First-principles data

Q: What does LDA give for Hg substituting for Ag in Ag2ClBr [R-3m] (1 in 14) (remark: doubtful)?
A: The net spin magnetisation per cell is 0.000 Bohr magnetons and the highest spin magnetic moment among all atomic sites is 0.000 Bohr magnetons.

Q: What does r2SCAN give for trigonal magnesium zinc oxide MgZn2O3 [P3m1, No. 156]?
A: The unit cell dimension a is 3.255 Å and the lattice parameter c is 15.51 Å.

Q: What does r2SCAN give for a sheet of InGaSSe (remark: doubtful)?
A: The CBM depth below vacuum is 3.86 eV.

Q: What does PBEsol give for pyrite-type PtBi2(001) surface (film thickness 6.7 Å)?
A: The near-Fermi-level density of states (DOS, window half-width ≈ 0.2 eV) is 0.325 states/eV per atom.

Q: What does RPBE give for bcc Au?
A: The near-Fermi-level density of states (DOS, window half-width ≈ 0.4 eV) is 0.298 states/eV per atom.

Task: estimate the LDA result for monoclinic lead tin sulfide Pb3Sn2S5(010) surface [C2/m, No. 12] (film thickness 8.8 Å).
Answer: surface energy per unit area 0.42 J m⁻²

Q: What does r2SCAN give for a (001) film of CrO2 (about 7 Å thick, with S for the outermost O)?
A: The near-Fermi-level density of states (DOS, window half-width ≈ 0.2 eV) is 0.283 states/eV per atom, the spin polarization around the Fermi energy is 99.76 % and the highest spin magnetic moment among all atomic sites is 2.780 Bohr magnetons.

Q: What does PBE give for the (001) surface of RbF [Fm-3m] (13.7 Å film)?
A: The surface energy per unit area is 0.16 J m⁻².

Task: estimate the SCAN result for chalcopyrite MgGeP2(110) surface (film thickness 8.2 Å).
Answer: CBM depth below vacuum 4.37 eV

Task: estimate the PBEsol result for monoclinic ordered W0.5Mo0.5Si2(100) surface [C2/m, No. 12] (film thickness 15.7 Å).
Answer: WF 4.53 eV

Q: What does PBEsol give for monoclinic Pb4SnTe2S3 [C2/m, No. 12]?
A: The formation energy per atom is -0.43 eV/atom.

Q: What does PET-MAD-S 1.6 (machine-learned potential) give for monoclinic ordered ZnSn0.5Si0.5N2 [Pc, No. 7]?
A: The formation energy per atom is -0.55 eV/atom.

Task: estimate the PBEsol result for hexagonal cobalt germanide Co3Ge2(11-20) surface [P-6m2, No. 187] (film thickness 7.7 Å).
Answer: WF 4.92 eV

Task: estimate the r2SCAN result for Sc incorporated on the Hf sublattice in monoclinic ordered HfSnS3.5Te0.5 [Cm, No. 8] (1 out of 4).
Answer: unit cell dimension a 12.92 Å, b-axis length 7.377 Å, lattice parameter c 7.397 Å, ⟨dNN⟩ (dopant site, 5-fold coordination) 2.586 Å and relative change in mean atomic volume -0.235 %

Q: What does PBE give for the (001) surface of ε-FeSi [P213] (4.4 Å film) (remark: doubtful)?
A: The WF is 4.73 eV.

Task: estimate the PBEsol result for rhombohedral barium hafnium nitride BaHfN2(11-20) surface [R3m, No. 160] (film thickness 9.1 Å).
Answer: CBM depth below vacuum 2.50 eV

Q: What does SevenNet-0+D3(BJ) (machine-learned potential) give for NaLiTaNbO6 [Cm]?
A: The V/N is 15.5 Å3/atom.

Task: estimate the r2SCAN result for tetragonal Li-La-Bi compound LiLaBi2(100) surface [P4/nmm, No. 129] (film thickness 9.1 Å) (remark: doubtful: it includes the strain energy of another functional's geometry).
Answer: surface energy per unit area 0.91 J m⁻²

Q: What does r2SCAN give for monoclinic Ge2BiSbS5 [Cm, No. 8]?
A: The formation energy per atom is -0.24 eV/atom.

Q: What does r2SCAN give for monoclinic ordered Sc0.6Ga0.4N(100) surface [C2/m, No. 12] (film thickness 9.0 Å)?
A: The CBM depth below vacuum is 3.26 eV.

Q: What does WC give for Zn incorporated on the Al sublattice (site 1 of 2) in trigonal indium aluminum phosphide InAl2P3 [P3m1, No. 156] (1 out of 8)?
A: The theoretical largest spacing between adjacent energy levels near the Fermi level is 1.234 eV and the theoretical gap between the highest occupied and lowest unoccupied levels is 0.000 eV.

Task: estimate the r2SCAN result for Zn substituting for Fe in VFe2Al [Fm-3m] (1 in 16).
Answer: near-Fermi-level density of states (DOS, window half-width ≈ 0.4 eV) 0.185 states/eV per atom

Task: estimate the PBE result for the (11-20) surface of Cu2InAlSe4 [P-3m1] (7.9 Å film).
Answer: CBM depth below vacuum 4.05 eV

Task: estimate the r2SCAN+D3(BJ) result for Sb incorporated on the Te sublattice (next to 2 Hf and 1 Ta) in monoclinic hafnium tantalum telluride HfTaTe4 [P2/m, No. 10] (1 out of 16).
Answer: substitution energy 1.10 eV

Q: What does PBE give for α-Bi2Pd(010) surface [C2/m, No. 12] (film thickness 6.5 Å)?
A: The surface energy per unit area is 0.54 J m⁻².

Q: What does WC give for fcc Pb?
A: The near-Fermi-level density of states (DOS, window half-width ≈ 0.2 eV) is 0.491 states/eV per atom and the Fermi velocity averaged over the Fermi surface is 14.28 10⁵ m/s.

Task: estimate the rigid-ion Morse (force field) result for rock-salt BaO(110) surface (film thickness 9.8 Å).
Answer: surface energy per unit area 1.00 J m⁻²

Q: What does optB88-vdW give for Sb substituting for Hf in 1T-HfS2 [P-3m1] (1 in 9)?
A: The theoretical largest spacing between adjacent energy levels near the Fermi level is 0.779 eV and the theoretical gap between the highest occupied and lowest unoccupied levels is 0.000 eV.
In the lab, undoped HfS2 (1T octahedral layered, P-3m1) shows a band gap of 1.96 eV.

Task: estimate the r2SCAN result for neutral antisite Pd on the As sublattice in tetragonal palladium cadmium arsenide Pd5CdAs [P4/mmm, No. 123] (28-site supercell, all Δμ = 0 relative to the elemental phases).
Answer: formation enthalpy 3.46 eV

Task: estimate the r2SCAN result for hexagonal Y4Sb2S3 [P-6m2, No. 187] (remark: doubtful: the k-points may have missed a band edge, or a crossing of bands).
Answer: theoretical gap between the highest occupied and lowest unoccupied levels 0.089 eV

Task: estimate the LDA result for the (100) surface of Ti2Mo2CN [I-4m2] (6.3 Å film) (remark: doubtful: it includes the strain energy of another functional's geometry).
Answer: surface energy per unit area 2.49 J m⁻²

Q: What does r2SCAN give for cubic molybdenum cobalt silicide MoCoSi(110) surface [F-43m, No. 216] (film thickness 9.8 Å)?
A: The net magnetization is 0.04 μB/atom.